When BaTa$_{2}$O$_{6}$ [Fm$\bar{3}$m, No. 225] is calculated with r2SCAN, the density is 7.79 g/cm³, the energy above competing phases is 76 meV/atom and the cohesive energy is 7.10 eV/atom. Experiment gives BaTa2O6 (hexagonal, P6/mmm) a density of 7.65 g/cm³ (experimental density).
We ran r2SCAN on HgP [Pa$\bar{3}$, No. 205] (temperature: 300) and found that its lattice thermal conductivity along c at 300 K by the Boltzmann equation in r2SCAN is 1.48 W/(m K).
When Sc2SbS [Pnma] is calculated with the bands' velocities (r²SCAN, with PBEsol's spin-orbit correction), the plasma energy in r2SCAN, with any correction for spin-orbit coupling is 2.24 eV.
When TiTe$_{5}$ [Cmcm, No. 63] is calculated with r²SCAN, for the best-conducting or the mean polarisation (remark: above a zero of ε1 at 0.24 eV that is too damped to count), the energy of the lowest plasmon for the best-conducting or the mean polarisation is 17.02 eV.
When Li$_{4}$Ta$_{3}$NbO$_{12}$ [R3, No. 146] is calculated with HSE06, the theoretical band gap with spin-orbit coupling is 5.19 eV, the density is 6.76 g/cm³ and the energy above competing phases is 2 meV/atom. Experiment gives LiNb0.25Ta0.75O3 (alloy, R3c) a band gap of 4.18 eV (diffuse reflectance).
When FeZrSbO6 [P312] is calculated with r2SCAN, the energy of formation is -2.27 eV per atom.
We ran r2SCAN on the (10$\bar{1}$2) surface of Hf$_{4}$GaC$_{3}$ [P6$_{3}$/mmc, No. 194] and found that its surface energy is 2.47 J/m².
We ran r2SCAN on cubic antiperovskite La$_{3}$AlN and found that its mean ε2 of the transitions between bands from 800 to 2500 nm is 22.3, its mean absorption of a small sphere in water from 700 to 1350 nm is 3.8 μm² per μm³ and its mean absorption of a small sphere in water from 400 to 700 nm is 24.0 μm² per μm³.
When MgAl$_{2}$O$_{4}$ spinel [Fd$\bar{3}$m, No. 227] (gap: G0W0) is calculated with MPB, on r²SCAN with the gap of G0W0@r²SCAN, the shortest wavelength at which a waveguide's dispersion is anomalous is 533 nm.
When yttrium aluminium monoclinic (Y$_{4}$Al$_{2}$O$_{9}$) (compare: mixture) is calculated with BEEF-vdW, the formation energy in BEEF-vdW is -3.457 eV per atom, the spread of the formation energy over BEEF-vdW's ensemble is 0.352 eV per atom, the spread of the energy above the mixture of its competing phases is 28 meV per atom and the share of the ensemble in which it lies below the mixture of its competing phases is 66 %.
We ran a learned potential, Reuss's bound at 300 K, on a structure that the potential relaxed and DFT didn't on LaScO$_{3}$ [Pnma, No. 62] and found that its Reuss bulk modulus at 300 K by a learned potential is 166.6 GPa.
When In$_{2}$Ga$_{3}$P$_{3}$S$_{3}$ [Pmm2, No. 25] is calculated with HSE06, the net moment is 0.00 μB per atom.